DFT results

Compound, Symmetry, System, Method, Remark, Result, lab value
C15 NaPt₂, Fd-3m, -, optB88-vdW, -, volume 18.3 Å³ per atom, volume = 17.45 Å³/atom (diffraction)
GeSn, Pmna, using the SiSn cell parameters, r2SCAN meta-GGA, -, density of states within about 0.2 eV of the Fermi level 0.069 states/eV per atom, -
LiMgIrSn, F-43m, -, DFT-LDA, -, bulk modulus 119 GPa, -
La₄RuIr, Cmmm, -, HSE06 hybrid DFT, -, calculated band gap 0.00 eV, -
NaLiIn₂O₄, I-4, -, DFT-LDA, -, mean electron effective mass 0.30 electron masses, -
Zn4SSe2Te, P-4m2, -, PET-OMat-S (machine-learned potential), -, shear modulus (Hill average) 26.66 GPa; Young's modulus (Hill average) 68.74 GPa; elastic constant C11 98.56 GPa; elastic constant C12 23.46 GPa; elastic constant C13 42.58 GPa; elastic constant C33 74.88 GPa, -
CuAgZnSiSTe₃, P1, under biaxial strain of +0.8% in the (001) plane, HSE06 hybrid DFT, without LO-TO splitting, highest zone-center phonon frequency 442 cm⁻¹, -
V₂GaC, R-3m, -, HSE06 hybrid DFT, doubtful: it includes the strain energy of another functional's geometry, formation energy -0.55 eV per atom, -